Simulation summary

G0W0 from r²SCAN predicts that In4Ga3O9(AsO4) in R-3 has a computed G0W0 band gap of 3.12 eV.
G0W0 from r²SCAN gives Ti4WO11 in P21/m a computed G0W0 band gap of 2.96 eV.
G0W0 from r²SCAN predicts that NaLi2SF in P63/mmc has a computed G0W0 band gap of 5.99 eV.
G0W0 from r²SCAN gives RbLa2PS2 in P-3m1 a computed G0W0 band gap of 1.96 eV.
G0W0 from r²SCAN gives CaAlGeN3 in Cc a computed G0W0 band gap of 4.23 eV.
G0W0 from r²SCAN predicts that KSi in I41/acd has a computed G0W0 band gap of 2.21 eV.
G0W0 from r²SCAN gives Mg3WN4 in I-42m a computed G0W0 band gap of 4.66 eV.
G0W0 from r²SCAN predicts that La4Ga6O15 in Ima2 has a computed G0W0 band gap of 5.30 eV.
G0W0 from r²SCAN gives Ba4CaTeO8 in Cmmm a computed G0W0 band gap of 4.90 eV.
G0W0 from r²SCAN gives Ga2P2HCl in Pmn21 a computed G0W0 band gap of 3.22 eV.
G0W0 from r²SCAN gives PdSn3O8 in Cmmm a computed G0W0 band gap of 2.50 eV.
G0W0 from r²SCAN gives Li2HgCl4 in Imma a computed G0W0 band gap of 4.54 eV.
G0W0 from r²SCAN gives Ba2LaAlO5 in Fmmm a computed G0W0 band gap of 5.06 eV.
G0W0 from r²SCAN predicts that Li3Ba3Sm2ScO9 in C2/c (remark: 4f levels left out) has a computed G0W0 band gap of 5.07 eV.
G0W0 from r²SCAN gives CsKSe2 in Pmmn a computed G0W0 band gap of 3.49 eV.
G0W0 from r²SCAN gives Cs3Li2GeAsP2 in C222 a computed G0W0 band gap of 1.48 eV.
G0W0 from r²SCAN gives GaAsO4 in C2221 a computed G0W0 band gap of 6.71 eV.
G0W0 from r²SCAN gives Na3BiO4 in P2/c (against: water) a computed G0W0 band gap of 3.29 eV. Experiment gives it a band gap of 2.61 eV (monoclinic, powder).
G0W0 from r²SCAN predicts that Zn2Sb(BO3)3 in C2/c has a computed G0W0 band gap of 5.24 eV.
G0W0 from r²SCAN gives Cs10Mg7Zn3As10 in C222 a computed G0W0 band gap of 1.98 eV.
G0W0 from r²SCAN predicts that Cs4BaSrTh2O8 in C2/m has a computed G0W0 band gap of 4.24 eV.
G0W0 from r²SCAN gives Ba3AlO3NH2 in Fmm2 a computed G0W0 band gap of 5.22 eV.
G0W0 from r²SCAN gives Li2Ba4OF8 in P4/mmm a computed G0W0 band gap of 5.51 eV.
G0W0 from r²SCAN predicts that In5O5(OH)Cl4 in Cmc21 has a computed G0W0 band gap of 3.99 eV.